Formula & Space group & Case & Functional & Work function [eV] & measured \\
\hline
intermetallic Y2Au2In(110) surface & P4/mbm, no. 127 & terminated by 2 In, with Y beneath & r²SCAN & 4.26 & - \\
SnGe & F-43m & (100) surface, ending in Ge over Sn & r²SCAN & 4.58 & - \\
Ti2Cu3 & I4/mmm & (101) surface, ending in half a plane of Cu over Cu and Ti & r²SCAN & 4.27 & - \\
Zr3O & R-3c & (10-10) surface, ending in Zr3O over Zr3O & r²SCAN & 3.08 & - \\
Sc5SiSe4(100) surface & I4/m, no. 87 & ScSe-terminated, with ScSi beneath & r²SCAN & 3.26 & - \\
1H-CaAlSi & P-6m2 & (0001) surface, ending in AlSi over Ca & r²SCAN & 4.56 & - \\
Ni5Al3 & Cmmm & (001) surface, ending in Ni2Al2 over Ni3Al & r²SCAN & 4.77 & - \\
beta-lanthanum metal(100) surface & - & La-terminated, with La beneath & r²SCAN & 2.71 & La (P63/mmc): work function = 3.5 eV (photoelectric measurement) \\